First-principles data

Hf2Ba3O7 (I4/mmm) by GGA-PBEsol (remark: doubtful) -> hole effective mass (harmonic mean over directions) 1.409 m0
SrBaSb (I4/mmm), on the lattice of SrCaSb by r²SCAN -> avg. NN distance rNN 3.241 angstrom, mean Ba-site bond distance (CN = 12) 3.626 angstrom
PdKCsSi2 (P3m1), cell parameters taken from CsRbPdSi2 by DFT-LDA (remark: doubtful) -> hole effective mass (harmonic mean over directions) 0.674 m0
GaCoGe (P4/nmm) by rMS-RPBEl -> DOS near EF (about ±0.2 eV) 0.321 states/eV per atom, electron spin polarization in an energy window around EF 23.58 %, largest single-site spin moment (m_max) 0.608 Bohr magnetons
Pd7Zr2 (C2/m) by GGA-PBEsol -> calculated VBM–CBM gap 0.0 eV
Ag2TeCl6 (R3), R3 atomic arrangement with 33% mixed pairs by PET-OMAD-S+D3(BJ) (machine-learned potential) (remark: doubtful: a label or description may not fit the structure that was computed) -> average volume per atom 24 Å^3/atom
D019 Co3Mo by GGA-PBEsol -> ΔHf -0.1 eV atom⁻¹; vs measured: formation enthalpy -21.2 kJ/mol, or -0.05493 eV/atom (298 K, solid-electrolyte emf data)
FeCaOTe (P21/m), (001)-plane biaxial strain: -1% by PET-OMat-S (machine-learned potential) -> E_strain 2.019 meV per atom, ⟨σ∥⟩ (tension positive) -1.567 GPa
MgCaLi2Br6 (R3), cell parameters taken from Li2CaMgCl6 by GGA-PBEsol -> incompressibility 60 GPa
Li2Ba2PBi (P-6m2) by DFT-LDA -> calculated lowest direct band-gap energy E_dir 0.570 eV
OsMnBaO6 (P312), up-up-down spin configuration by GGA-PBEsol -> avg. NN distance rNN 1.973 angstrom
C17H15NO4 (P1), +1% biaxial strain in the (001) plane by HSE06+D3(BJ) -> calculated lowest direct band-gap energy E_dir 3.386 eV
3R-molybdenum(IV) selenide, uniaxial strain ∥ [0001]: -1% by LDA (VWN) -> electron effective mass 0.56 m0; vs measured: MoSe2 (P63/mmc): electron mass 0.8 m_e (monolayer)
GaNiMo6 (Pm-3) by r²SCAN -> average volume per atom 15 Å^3/atom
Sc4SeS3 (Cmmm) by optPBE-vdW -> DOS near EF (about ±0.2 eV) 0.517 states/eV per atom
Bi2SbS4 (Imma) by GGA-PBEsol (remark: without LO-TO splitting) -> highest optical phonon frequency at Γ 270 cm-1
Mn2Pt3Co4 (C2/m), (001)-plane biaxial strain: -3.6% by PBEsol+DMFT -> maximum dynamically screened moment of a d shell in the paramagnetic state 2.973 Bohr magnetons, largest instantaneous d-shell magnetic moment 3.301 Bohr magnetons
CrZrN2 (C2/m), spins parallel by r²SCAN -> net spin moment 0.6 μB/atom
Sb3Ga2P2As3 (Cm) by r²SCAN (remark: doubtful: it relaxed to a cell whose proportions differ from the given one's by over 8%) -> ΔHf 0.0 eV atom⁻¹
WZrCSi (R3m) by GGA-PBEsol -> average volume per atom 14 Å^3/atom
3R graphite (carbon), uniaxial strain ∥ [11-20]: -1.5% by r2SCAN+rVV10 -> E_strain 6.870 meV per atom, tension-positive uniaxial stress -16.70 GPa
ScTiN (P-6m2), at 10 GPa by r²SCAN -> unit-cell edge length a 3.007 angstrom, unit-cell parameter c 10.03 angstrom, volumetric mass density 4.519 g/cm^3, avg. NN distance rNN 2.277 angstrom, mean radius of the first coordination shell around the titanium site 2.738 angstrom
OsRhPtNi (Pmmm), +3.6% biaxial strain in the (010) plane by MACE-MPA-0 (machine-learned potential) -> E_strain 36.96 meV per atom, ⟨σ∥⟩ (tension positive) 10.75 GPa
Cu3Al3SeS5 (P31m) by r²SCAN -> calculated VBM–CBM gap 1.4 eV
ZrPtS4 (P2/m), +2% biaxial strain in the (100) plane, other dimensions held by PBE0@PBE -> calculated lowest direct band-gap energy E_dir 2.557 eV
Al2MoTi3 (P4/mmm), at 4 GPa by LAK -> DOS near EF (about ±0.2 eV) 0.600 states/eV per atom
AuNi4Ti (F-43m), at 10 GPa by r2SCAN+rVV10 -> reflectivity at 589 nm 62.15 %, index of refraction at 589 nm 2.784, extinction coefficient k at 589 nm 3.886, index of refraction at 193 nm 1.165, extinction coefficient k at 193 nm 1.763
AlB2-type niobium diboride (P6/mmm) by GW (G0W0@PBE) -> DOS near EF (about ±0.2 eV) 0.341 states/eV per atom, average Fermi velocity 8.511 10⁵ m/s
Co6Mn3CrNb2 (C2/m) by PET-OMat-S (machine-learned potential) -> average volume per atom 13 Å^3/atom
Ru2Mo3V4 (P-3m1) by PET-OMAD-S (machine-learned potential) -> shear modulus (VRH average) 102.7 GPa, VRH Young's modulus 269.6 GPa, c11 372.2 GPa, c12 171.5 GPa, c13 181.5 GPa, c33 352.4 GPa
C28H22O2S4 (P21/c) by r2SCAN+rVV10 -> hole effective mass (harmonic mean over directions) 1.580 m0
Co2RuTa (I4/mmm) by mBEEF (remark: doubtful: it includes the strain energy of another functional's geometry) -> ΔHf -0.1 eV atom⁻¹